Simulation summary

Experiment gives InMnO3 (P63cm) an ordered moment of 3.25 μB (for Mn, at 1.5 K, by neutron diffraction, on a powder). PBEsol predicts that InMnO3 [P63/mmc] (remark: not the ground state) has a density of states within about 0.4 eV of the Fermi level of 0.167 states/eV per atom, a spin polarisation near the Fermi level of -2.74 % and a largest spin moment on one atom of 2.981 μB.

PBEsol gives ordered Sn0.4Ge0.6Se0.4Te0.4S0.2 [Cm] a density of 5.904 g/cm³, a mean distance to the nearest neighbour of 2.696 Å, a lattice constant a of 20.98 Å, a lattice constant b of 4.087 Å, a lattice constant c of 6.002 Å and a β of the conventional cell of 100.2 °.

LDA gives Sb substituting for Hg in HgBa2CuO4 [P4/mmm] (1-in-4 replacement) a lattice constant a of 3.805 Å, a lattice constant c of 9.306 Å, a mean distance from the doped site to its 2 nearest neighbours of 1.931 Å and a change in volume per atom of -1.035 %.

PBE+D3(BJ) predicts that a neutral S vacancy (site 5 of 6) in WMo3S6Se2 [P3m1] (36-atom cell) has a mean outward shift of the defect site's first shell of neighbours of 0.002 Å and a largest shift of a host atom of 0.074 Å.

PBE gives NaSbO2 [C2/c] a mean electron mass of 0.48 electron masses.

PBEsol predicts that the (11-20) surface of L11 CuNi [R-3m] (7.4 Å film) has a work function of 4.63 eV.

HSEsol predicts that Al2AsP [P-4m2] has a calculated band gap of 1.85 eV.

PBE predicts that a neutral native O interstitial in MgFeO2 [R-3m] (28-atom host supercell, chemical potentials taken from the elemental phases) has a defect formation energy of 1.54 eV.

PBEsol predicts that C substituting for N (next to 1 Ge and 3 Zn) in ZnGeN2 [R3m] (under -0.8% of biaxial strain in the (0001) plane (on the ordered crystal's own axes), 1 in 14) (remark: doubtful: the moment doesn't fit the electron count, so bands are partly filled on this k-mesh) has a net spin moment of the cell of 0.653 μB and a largest spin moment on one atom of 0.135 μB.

PBE gives Ge2PBr [Pmn21] a calculated smallest direct gap of 1.162 eV.

PBEsol predicts that a (10-10) film of AuZnGa (about 12 Å thick (on the ordered crystal's own axes), with Cu for the outermost Au) has a mean distance to the nearest neighbour of 2.555 Å, a height between the outermost atoms of 10.52 Å and a distance from a replaced site to the nearest atom of the rest of the film of 2.437 Å.

PET-OMat-S (machine-learned potential) gives InBNAs [P3m1] a volume of 15.3 Å³ per atom.